{"compound": "IrRu5", "space_group": "R32", "method": "PBE", "D(E) averaged from about 0.2 eV below to about 0.2 eV above E_F [states/eV per atom]": 0.868}
{"compound": "KLaS2 (potassium lanthanum sulfide)", "space_group": "R-3m", "system": "at 3 GPa", "method": "PET-OMat-S (machine-learned potential)", "Tr(κ_L)/3 at 300 K [W m⁻¹ K⁻¹]": 5.096, "κ_L perpendicular to c at 300 K [W m⁻¹ K⁻¹]": 5.976, "κ_L along the c axis at 300 K [W m⁻¹ K⁻¹]": 3.335, "directionally averaged lattice thermal conductivity at 300 K without isotope scattering [W m⁻¹ K⁻¹]": 5.127}
{"compound": "Li2ZrN2 (lithium zirconium nitride)", "space_group": "P-3m1", "method": "PBEsol", "incompressibility [GPa]": 140}
{"compound": "6H-silicon carbide", "space_group": "P63mc", "method": "EDIP (force field)", "cell volume per atom [Å^3/atom]": 10.4, "expt.": "volume = 10.36 Å³/atom (6-layer polytype, diffraction)"}
{"compound": "Ta2B (ditantalum boride)", "space_group": "P-3m1", "system": "on the lattice of Ta2C", "method": "LDA", "D(E) averaged from about 0.2 eV below to about 0.2 eV above E_F [states/eV per atom]": 0.617, "⟨v_F⟩ [10⁵ m/s]": 4.356}
{"compound": "TaHfC2", "space_group": "P-3m1", "method": "SevenNet-l3i5 (machine-learned potential)", "cell volume per atom [Å^3/atom]": 12.5}
{"compound": "ordered Sc0.5Al0.5N", "space_group": "P3m1", "method": "PET-MAD-S 1.6 (machine-learned potential)", "Tr(κ_L)/3 at 300 K [W m⁻¹ K⁻¹]": 55.34, "κ_L perpendicular to c at 300 K [W m⁻¹ K⁻¹]": 66.07, "κ_L along the c axis at 300 K [W m⁻¹ K⁻¹]": 33.88, "directionally averaged lattice thermal conductivity at 300 K without isotope scattering [W m⁻¹ K⁻¹]": 55.37}
{"compound": "BaPbW2O8", "space_group": "I-4", "method": "PBEsol", "E_form [eV/atom]": -2.32}
{"compound": "CsCl-type cesium bromide", "system": "at 4 GPa", "method": "PBEsol+D3", "effective mass of electrons [m_e]": 0.27}
{"compound": "ordered Mg0.5Zn0.5O", "space_group": "P-6m2", "method": "rigid-ion Morse (force field)", "remark": "without LO-TO splitting", "highest Γ-point phonon frequency [1/cm]": 632}
{"compound": "ordered Sc0.5Ga0.5N", "space_group": "P3m1", "method": "r2SCAN+SOC", "reciprocal of the direction-averaged inverse hole effective mass [m_e]": 2.300}
{"compound": "NaLi2P", "space_group": "Fm-3m", "method": "r2SCAN", "E_form [eV/atom]": -0.66}